First-principles data

When sillimanite (Al2O5Si) is calculated with r2SCAN+rVV10, the r2SCAN-BTE κl ∥ a at 300 K is 12.54 W m⁻¹ K⁻¹, the κL along b at 300 K (r2SCAN, phonon BTE) is 14.42 W m⁻¹ K⁻¹, the lattice thermal conductivity κL in the c direction at 300 K from the phonon BTE with the r2SCAN functional is 27.98 W m⁻¹ K⁻¹, the thermal-conductivity-weighted median phonon mean free path at 300 K from r2SCAN BTE calculations is 52.1 nm, the isotropic average of the lattice thermal conductivity tensor at 300 K without isotopic disorder (phonon Boltzmann equation, r2SCAN meta-GGA) is 18.47 W m⁻¹ K⁻¹ and the four-phonon scattering rate of heat-carrying phonons normalized to their total rate at 300 K (Boltzmann equation, r2SCAN functional) is 9.6 %. Experiment gives Al2O5Si (Pnma) a thermal conductivity of 9.08 W/(m K) (sillimanite, 298 K, natural) and a thermal conductivity of 9.09 W/(m K) (sillimanite, polycrystal, 298 K).
When Sm2(CN2)3 (space group C2/m) is calculated with DFT-r2SCAN, the r2SCAN-BTE κl ∥ a at 300 K is 5.75 W m⁻¹ K⁻¹, the κL along b at 300 K (r2SCAN, phonon BTE) is 7.04 W m⁻¹ K⁻¹, the lattice thermal conductivity κL in the c direction at 300 K from the phonon BTE with the r2SCAN functional is 11.11 W m⁻¹ K⁻¹, the thermal-conductivity-weighted median phonon mean free path at 300 K from r2SCAN BTE calculations is 39.4 nm, the isotropic average of the lattice thermal conductivity tensor at 300 K without isotopic disorder (phonon Boltzmann equation, r2SCAN meta-GGA) is 8.18 W m⁻¹ K⁻¹ and the four-phonon scattering rate of heat-carrying phonons normalized to their total rate at 300 K (Boltzmann equation, r2SCAN functional) is 12.3 %.
When orthorhombic S2Sc2Te (space group Immm) is calculated with DFT-r2SCAN, the r2SCAN-BTE κl ∥ a at 300 K is 7.35 W m⁻¹ K⁻¹, the κL along b at 300 K (r2SCAN, phonon BTE) is 7.51 W m⁻¹ K⁻¹, the lattice thermal conductivity κL in the c direction at 300 K from the phonon BTE with the r2SCAN functional is 4.93 W m⁻¹ K⁻¹, the thermal-conductivity-weighted median phonon mean free path at 300 K from r2SCAN BTE calculations is 26.6 nm, the isotropic average of the lattice thermal conductivity tensor at 300 K without isotopic disorder (phonon Boltzmann equation, r2SCAN meta-GGA) is 6.71 W m⁻¹ K⁻¹ and the four-phonon scattering rate of heat-carrying phonons normalized to their total rate at 300 K (Boltzmann equation, r2SCAN functional) is 18.0 %.
When tetragonal AlInMgSe4 (space group I-4) is calculated with r2SCAN+rVV10, the r2SCAN-BTE κl ∥ a at 300 K is 4.79 W m⁻¹ K⁻¹, the κL along b at 300 K (r2SCAN, phonon BTE) is 4.79 W m⁻¹ K⁻¹, the lattice thermal conductivity κL in the c direction at 300 K from the phonon BTE with the r2SCAN functional is 7.01 W m⁻¹ K⁻¹, the thermal-conductivity-weighted median phonon mean free path at 300 K from r2SCAN BTE calculations is 93.4 nm, the isotropic average of the lattice thermal conductivity tensor at 300 K without isotopic disorder (phonon Boltzmann equation, r2SCAN meta-GGA) is 5.64 W m⁻¹ K⁻¹ and the four-phonon scattering rate of heat-carrying phonons normalized to their total rate at 300 K (Boltzmann equation, r2SCAN functional) is 9.0 %.
We ran DFT-r2SCAN on monoclinic K2S3Th (space group C2/m) and found that its r2SCAN-BTE κl ∥ a at 300 K is 2.33 W m⁻¹ K⁻¹, its κL along b at 300 K (r2SCAN, phonon BTE) is 1.82 W m⁻¹ K⁻¹, its lattice thermal conductivity κL in the c direction at 300 K from the phonon BTE with the r2SCAN functional is 1.42 W m⁻¹ K⁻¹, its thermal-conductivity-weighted median phonon mean free path at 300 K from r2SCAN BTE calculations is 23.4 nm, its isotropic average of the lattice thermal conductivity tensor at 300 K without isotopic disorder (phonon Boltzmann equation, r2SCAN meta-GGA) is 1.83 W m⁻¹ K⁻¹ and its four-phonon scattering rate of heat-carrying phonons normalized to their total rate at 300 K (Boltzmann equation, r2SCAN functional) is 11.0 %.
When Ga4SnSb2Se (space group I-42m) is calculated with r2SCAN+rVV10, the r2SCAN-BTE κl ∥ a at 300 K is 11.65 W m⁻¹ K⁻¹, the κL along b at 300 K (r2SCAN, phonon BTE) is 11.65 W m⁻¹ K⁻¹, the lattice thermal conductivity κL in the c direction at 300 K from the phonon BTE with the r2SCAN functional is 9.62 W m⁻¹ K⁻¹, the thermal-conductivity-weighted median phonon mean free path at 300 K from r2SCAN BTE calculations is 152.2 nm, the isotropic average of the lattice thermal conductivity tensor at 300 K without isotopic disorder (phonon Boltzmann equation, r2SCAN meta-GGA) is 11.17 W m⁻¹ K⁻¹ and the four-phonon scattering rate of heat-carrying phonons normalized to their total rate at 300 K (Boltzmann equation, r2SCAN functional) is 12.8 %.
When hexagonal AsBeNa (space group P6_3/mmc) is calculated with DFT-r2SCAN, the r2SCAN-BTE κl ∥ a at 300 K is 14.08 W m⁻¹ K⁻¹, the κL along b at 300 K (r2SCAN, phonon BTE) is 14.08 W m⁻¹ K⁻¹, the lattice thermal conductivity κL in the c direction at 300 K from the phonon BTE with the r2SCAN functional is 3.00 W m⁻¹ K⁻¹, the thermal-conductivity-weighted median phonon mean free path at 300 K from r2SCAN BTE calculations is 29.0 nm, the isotropic average of the lattice thermal conductivity tensor at 300 K without isotopic disorder (phonon Boltzmann equation, r2SCAN meta-GGA) is 10.39 W m⁻¹ K⁻¹ and the four-phonon scattering rate of heat-carrying phonons normalized to their total rate at 300 K (Boltzmann equation, r2SCAN functional) is 31.4 %.
We ran DFT-r2SCAN on monoclinic CaAlF5 (calcium pentafluoroaluminate) (space group P2_1/c) and found that its r2SCAN-BTE κl ∥ a at 300 K is 2.18 W m⁻¹ K⁻¹, its κL along b at 300 K (r2SCAN, phonon BTE) is 2.52 W m⁻¹ K⁻¹, its lattice thermal conductivity κL in the c direction at 300 K from the phonon BTE with the r2SCAN functional is 3.52 W m⁻¹ K⁻¹, its thermal-conductivity-weighted median phonon mean free path at 300 K from r2SCAN BTE calculations is 5.2 nm, its isotropic average of the lattice thermal conductivity tensor at 300 K without isotopic disorder (phonon Boltzmann equation, r2SCAN meta-GGA) is 2.70 W m⁻¹ K⁻¹ and its four-phonon scattering rate of heat-carrying phonons normalized to their total rate at 300 K (Boltzmann equation, r2SCAN functional) is 19.6 %.
When Zn2SeS (space group P-4m2) is calculated with DFT-r2SCAN, the r2SCAN-BTE κl ∥ a at 300 K is 20.03 W m⁻¹ K⁻¹, the κL along b at 300 K (r2SCAN, phonon BTE) is 20.03 W m⁻¹ K⁻¹, the lattice thermal conductivity κL in the c direction at 300 K from the phonon BTE with the r2SCAN functional is 17.57 W m⁻¹ K⁻¹, the thermal-conductivity-weighted median phonon mean free path at 300 K from r2SCAN BTE calculations is 291.5 nm, the isotropic average of the lattice thermal conductivity tensor at 300 K without isotopic disorder (phonon Boltzmann equation, r2SCAN meta-GGA) is 20.20 W m⁻¹ K⁻¹ and the four-phonon scattering rate of heat-carrying phonons normalized to their total rate at 300 K (Boltzmann equation, r2SCAN functional) is 13.8 %.
When chalcopyrite copper gallium ditelluride is calculated with DFT-r2SCAN, the r2SCAN-BTE κl ∥ a at 300 K is 11.82 W m⁻¹ K⁻¹, the κL along b at 300 K (r2SCAN, phonon BTE) is 11.82 W m⁻¹ K⁻¹, the lattice thermal conductivity κL in the c direction at 300 K from the phonon BTE with the r2SCAN functional is 11.86 W m⁻¹ K⁻¹, the thermal-conductivity-weighted median phonon mean free path at 300 K from r2SCAN BTE calculations is 170.9 nm, the isotropic average of the lattice thermal conductivity tensor at 300 K without isotopic disorder (phonon Boltzmann equation, r2SCAN meta-GGA) is 12.07 W m⁻¹ K⁻¹ and the four-phonon scattering rate of heat-carrying phonons normalized to their total rate at 300 K (Boltzmann equation, r2SCAN functional) is 15.0 %. As measured, it has a thermal conductivity of 6.7 W/(m K) (300 K, less the electrons' part, lattice part) and a thermal conductivity of 0.064 W/(cm K) (chalcopyrite).
When tetragonal HgMgS4Zn2 (space group I-42m) is calculated with DFT-r2SCAN, the r2SCAN-BTE κl ∥ a at 300 K is 3.88 W m⁻¹ K⁻¹, the κL along b at 300 K (r2SCAN, phonon BTE) is 3.88 W m⁻¹ K⁻¹, the lattice thermal conductivity κL in the c direction at 300 K from the phonon BTE with the r2SCAN functional is 2.88 W m⁻¹ K⁻¹, the thermal-conductivity-weighted median phonon mean free path at 300 K from r2SCAN BTE calculations is 77.9 nm, the isotropic average of the lattice thermal conductivity tensor at 300 K without isotopic disorder (phonon Boltzmann equation, r2SCAN meta-GGA) is 3.63 W m⁻¹ K⁻¹ and the four-phonon scattering rate of heat-carrying phonons normalized to their total rate at 300 K (Boltzmann equation, r2SCAN functional) is 26.5 %.
When Al2SbP (space group I-42d) is calculated with r2SCAN+rVV10, the r2SCAN-BTE κl ∥ a at 300 K is 32.69 W m⁻¹ K⁻¹, the κL along b at 300 K (r2SCAN, phonon BTE) is 32.69 W m⁻¹ K⁻¹, the lattice thermal conductivity κL in the c direction at 300 K from the phonon BTE with the r2SCAN functional is 30.23 W m⁻¹ K⁻¹, the thermal-conductivity-weighted median phonon mean free path at 300 K from r2SCAN BTE calculations is 544.0 nm, the isotropic average of the lattice thermal conductivity tensor at 300 K without isotopic disorder (phonon Boltzmann equation, r2SCAN meta-GGA) is 32.25 W m⁻¹ K⁻¹ and the four-phonon scattering rate of heat-carrying phonons normalized to their total rate at 300 K (Boltzmann equation, r2SCAN functional) is 7.5 %.
When LuSbS3 (space group P21/m) is calculated with r2SCAN+D4, the r2SCAN-BTE κl ∥ a at 300 K is 5.27 W m⁻¹ K⁻¹, the κL along b at 300 K (r2SCAN, phonon BTE) is 7.73 W m⁻¹ K⁻¹, the lattice thermal conductivity κL in the c direction at 300 K from the phonon BTE with the r2SCAN functional is 0.93 W m⁻¹ K⁻¹, the four-phonon scattering rate of heat-carrying phonons normalized to their total rate at 300 K (Boltzmann equation, r2SCAN functional) is 4.4 %, the thermal-conductivity-weighted median phonon mean free path at 300 K from r2SCAN BTE calculations is 54.4 nm and the isotropic average of the lattice thermal conductivity tensor at 300 K without isotopic disorder (phonon Boltzmann equation, r2SCAN meta-GGA) is 4.66 W m⁻¹ K⁻¹.
When orthorhombic silicon diarsenide is calculated with r2SCAN+rVV10, the r2SCAN-BTE κl ∥ a at 300 K is 5.44 W m⁻¹ K⁻¹, the κL along b at 300 K (r2SCAN, phonon BTE) is 1.78 W m⁻¹ K⁻¹, the lattice thermal conductivity κL in the c direction at 300 K from the phonon BTE with the r2SCAN functional is 42.80 W m⁻¹ K⁻¹, the thermal-conductivity-weighted median phonon mean free path at 300 K from r2SCAN BTE calculations is 87.5 nm, the isotropic average of the lattice thermal conductivity tensor at 300 K without isotopic disorder (phonon Boltzmann equation, r2SCAN meta-GGA) is 16.87 W m⁻¹ K⁻¹ and the four-phonon scattering rate of heat-carrying phonons normalized to their total rate at 300 K (Boltzmann equation, r2SCAN functional) is 7.2 %.
We ran DFT-r2SCAN on trigonal AlO6SbTh (space group P312) and found that its r2SCAN-BTE κl ∥ a at 300 K is 11.39 W m⁻¹ K⁻¹, its κL along b at 300 K (r2SCAN, phonon BTE) is 11.39 W m⁻¹ K⁻¹, its lattice thermal conductivity κL in the c direction at 300 K from the phonon BTE with the r2SCAN functional is 11.32 W m⁻¹ K⁻¹, its thermal-conductivity-weighted median phonon mean free path at 300 K from r2SCAN BTE calculations is 51.6 nm, its isotropic average of the lattice thermal conductivity tensor at 300 K without isotopic disorder (phonon Boltzmann equation, r2SCAN meta-GGA) is 11.39 W m⁻¹ K⁻¹ and its four-phonon scattering rate of heat-carrying phonons normalized to their total rate at 300 K (Boltzmann equation, r2SCAN functional) is 2.6 %.
We ran DFT-r2SCAN on double perovskite MoO6Sr2Zn (space group I4/m) and found that its r2SCAN-BTE κl ∥ a at 300 K is 1.63 W m⁻¹ K⁻¹, its κL along b at 300 K (r2SCAN, phonon BTE) is 1.63 W m⁻¹ K⁻¹, its lattice thermal conductivity κL in the c direction at 300 K from the phonon BTE with the r2SCAN functional is 1.94 W m⁻¹ K⁻¹, its thermal-conductivity-weighted median phonon mean free path at 300 K from r2SCAN BTE calculations is 1.3 nm, its isotropic average of the lattice thermal conductivity tensor at 300 K without isotopic disorder (phonon Boltzmann equation, r2SCAN meta-GGA) is 1.74 W m⁻¹ K⁻¹ and its four-phonon scattering rate of heat-carrying phonons normalized to their total rate at 300 K (Boltzmann equation, r2SCAN functional) is 20.5 %.
We ran r2SCAN+rVV10 on CuAlSeS (space group I212121) and found that its r2SCAN-BTE κl ∥ a at 300 K is 5.64 W m⁻¹ K⁻¹, its κL along b at 300 K (r2SCAN, phonon BTE) is 6.03 W m⁻¹ K⁻¹, its lattice thermal conductivity κL in the c direction at 300 K from the phonon BTE with the r2SCAN functional is 5.82 W m⁻¹ K⁻¹, its thermal-conductivity-weighted median phonon mean free path at 300 K from r2SCAN BTE calculations is 172.9 nm, its isotropic average of the lattice thermal conductivity tensor at 300 K without isotopic disorder (phonon Boltzmann equation, r2SCAN meta-GGA) is 5.87 W m⁻¹ K⁻¹ and its four-phonon scattering rate of heat-carrying phonons normalized to their total rate at 300 K (Boltzmann equation, r2SCAN functional) is 13.9 %.
When rhombohedral KO2Sc (space group R-3m) is calculated with DFT-r2SCAN, the r2SCAN-BTE κl ∥ a at 300 K is 11.31 W m⁻¹ K⁻¹, the κL along b at 300 K (r2SCAN, phonon BTE) is 11.31 W m⁻¹ K⁻¹, the lattice thermal conductivity κL in the c direction at 300 K from the phonon BTE with the r2SCAN functional is 7.17 W m⁻¹ K⁻¹, the thermal-conductivity-weighted median phonon mean free path at 300 K from r2SCAN BTE calculations is 15.8 nm, the isotropic average of the lattice thermal conductivity tensor at 300 K without isotopic disorder (phonon Boltzmann equation, r2SCAN meta-GGA) is 10.00 W m⁻¹ K⁻¹ and the four-phonon scattering rate of heat-carrying phonons normalized to their total rate at 300 K (Boltzmann equation, r2SCAN functional) is 7.2 %.
We ran DFT-r2SCAN on tetragonal Cu3Ga3Se8Si (space group P-4) and found that its r2SCAN-BTE κl ∥ a at 300 K is 5.59 W m⁻¹ K⁻¹, its κL along b at 300 K (r2SCAN, phonon BTE) is 5.59 W m⁻¹ K⁻¹, its lattice thermal conductivity κL in the c direction at 300 K from the phonon BTE with the r2SCAN functional is 6.23 W m⁻¹ K⁻¹, its thermal-conductivity-weighted median phonon mean free path at 300 K from r2SCAN BTE calculations is 188.8 nm, its isotropic average of the lattice thermal conductivity tensor at 300 K without isotopic disorder (phonon Boltzmann equation, r2SCAN meta-GGA) is 5.86 W m⁻¹ K⁻¹ and its four-phonon scattering rate of heat-carrying phonons normalized to their total rate at 300 K (Boltzmann equation, r2SCAN functional) is 10.0 %.
When tetragonal Hg2Se4Si (space group I-42m) is calculated with DFT-r2SCAN, the r2SCAN-BTE κl ∥ a at 300 K is 0.63 W m⁻¹ K⁻¹, the κL along b at 300 K (r2SCAN, phonon BTE) is 0.63 W m⁻¹ K⁻¹, the lattice thermal conductivity κL in the c direction at 300 K from the phonon BTE with the r2SCAN functional is 0.68 W m⁻¹ K⁻¹, the thermal-conductivity-weighted median phonon mean free path at 300 K from r2SCAN BTE calculations is 39.9 nm, the isotropic average of the lattice thermal conductivity tensor at 300 K without isotopic disorder (phonon Boltzmann equation, r2SCAN meta-GGA) is 0.66 W m⁻¹ K⁻¹ and the four-phonon scattering rate of heat-carrying phonons normalized to their total rate at 300 K (Boltzmann equation, r2SCAN functional) is 31.6 %.
We ran r2SCAN+rVV10 on rhombohedral GaS (gallium monosulfide) (space group R-3m) and found that its r2SCAN-BTE κl ∥ a at 300 K is 33.02 W m⁻¹ K⁻¹, its κL along b at 300 K (r2SCAN, phonon BTE) is 33.02 W m⁻¹ K⁻¹, its lattice thermal conductivity κL in the c direction at 300 K from the phonon BTE with the r2SCAN functional is 2.70 W m⁻¹ K⁻¹, its thermal-conductivity-weighted median phonon mean free path at 300 K from r2SCAN BTE calculations is 97.5 nm, its isotropic average of the lattice thermal conductivity tensor at 300 K without isotopic disorder (phonon Boltzmann equation, r2SCAN meta-GGA) is 24.09 W m⁻¹ K⁻¹ and its four-phonon scattering rate of heat-carrying phonons normalized to their total rate at 300 K (Boltzmann equation, r2SCAN functional) is 10.8 %. When GaS (P63/mmc) is measured, the thermal conductivity is 10 W/(m K) (single crystal, in the basal plane, 295 K, steady-state heat flow).
We ran DFT-r2SCAN on stannite Cu2HgGeTe4 (space group I-42m) (remark: without scattering by electrons) and found that its r2SCAN-BTE κl ∥ a at 300 K is 2.85 W m⁻¹ K⁻¹, its κL along b at 300 K (r2SCAN, phonon BTE) is 2.85 W m⁻¹ K⁻¹, its lattice thermal conductivity κL in the c direction at 300 K from the phonon BTE with the r2SCAN functional is 2.27 W m⁻¹ K⁻¹, its isotropic average of the lattice thermal conductivity tensor at 300 K without isotopic disorder (phonon Boltzmann equation, r2SCAN meta-GGA) is 2.68 W m⁻¹ K⁻¹ and its lattice thermal conductivity along the most conductive direction at 300 K (BTE, r2SCAN) is 2.85 W m⁻¹ K⁻¹.
When trigonal Al2Mg2Po5 (space group P-3m1) is calculated with r2SCAN+rVV10, the r2SCAN-BTE κl ∥ a at 300 K is 2.39 W m⁻¹ K⁻¹, the κL along b at 300 K (r2SCAN, phonon BTE) is 2.39 W m⁻¹ K⁻¹, the lattice thermal conductivity κL in the c direction at 300 K from the phonon BTE with the r2SCAN functional is 0.66 W m⁻¹ K⁻¹, the thermal-conductivity-weighted median phonon mean free path at 300 K from r2SCAN BTE calculations is 18.5 nm, the isotropic average of the lattice thermal conductivity tensor at 300 K without isotopic disorder (phonon Boltzmann equation, r2SCAN meta-GGA) is 1.82 W m⁻¹ K⁻¹ and the four-phonon scattering rate of heat-carrying phonons normalized to their total rate at 300 K (Boltzmann equation, r2SCAN functional) is 17.3 %.
We ran r2SCAN+rVV10 on chalcopyrite silver indium ditelluride and found that its r2SCAN-BTE κl ∥ a at 300 K is 1.54 W m⁻¹ K⁻¹, its κL along b at 300 K (r2SCAN, phonon BTE) is 1.54 W m⁻¹ K⁻¹, its lattice thermal conductivity κL in the c direction at 300 K from the phonon BTE with the r2SCAN functional is 1.67 W m⁻¹ K⁻¹, its thermal-conductivity-weighted median phonon mean free path at 300 K from r2SCAN BTE calculations is 91.1 nm, its isotropic average of the lattice thermal conductivity tensor at 300 K without isotopic disorder (phonon Boltzmann equation, r2SCAN meta-GGA) is 1.59 W m⁻¹ K⁻¹ and its four-phonon scattering rate of heat-carrying phonons normalized to their total rate at 300 K (Boltzmann equation, r2SCAN functional) is 35.6 %. Experimentally, it has a thermal conductivity of 0.8 W/(m K) (chalcopyrite, polycrystal, total thermal conductivity) and a thermal conductivity of 1.55 W/(m K) (chalcopyrite).